- La5YO9 (P3m1), -1.5% biaxial strain in the (11-20) plane: PBE0@PBE calculated smallest direct gap 6.504 eV
- ordered AlSe$_{0.5}$S$_{0.5}$ (P$\bar{6}$m2, #187): PBE+D3(BJ) hole mass (harmonic mean over directions) 0.516 m_e
- TiSnNbSe6 (Cm): DFT-LDA density of states within about 0.2 eV of the Fermi level 0.348 states/eV per atom
- FeDySb$_3$ (P6$_3$/mmc, #194): DFT (PBE) volume 25.2 Å³/atom
- ordered AlAs$_{0.75}$Sb$_{0.25}$ (Cm, #8), (010)-plane biaxial strain: +1%, cell clamped out of plane: DFT (PBE) hole mass (harmonic mean over directions) 0.200 m_e, energy relative to the unstrained cell 2.247 meV/atom, mean in-plane stress, positive in tension 1.448 GPa
- Al$_2$Co (P$\bar{3}$m1, #164): MEAM (force field) (remark: doubtful: it relaxed to a cell whose proportions differ from the given one's by over 8%; without LO-TO splitting) highest zone-center phonon 375 cm-1
- In$_4$O$_3$ (P2$_1$/m, #11): r²SCAN+rVV10 (remark: doubtful: it includes the strain energy of another functional's geometry) formation energy -1.18 eV/atom
- AlBN$_2$ (R3m, #160), under biaxial strain of -2% in the (0001) plane: r2SCAN meta-GGA energy relative to the unstrained cell 13.64 meV/atom, mean in-plane stress, positive in tension -13.27 GPa
- marcasite-type chromium diantimonide: DFT (PBEsol) volume 21.4 Å³/atom [experiment: volume = 22.59 Å³/atom (diffraction)]
- CuNi3 (Pm-3m), at 6 GPa: DFT (PBEsol) (remark: doubtful) density of states within about 0.2 eV of the Fermi level 1.144 states/eV per atom, spin polarisation near the Fermi level -52.86 %
- ZnAuMn$_2$ (P4/mmm, #123), uniaxial strain ∥ [110]: +1.5%: SevenNet-0 (machine-learned potential) (remark: not the ground state) volume 15.9 Å³/atom
- LaSn2NbO6 (P4/mmm), on the lattice of LaPb2NbO6: LAK calculated band gap 0.20 eV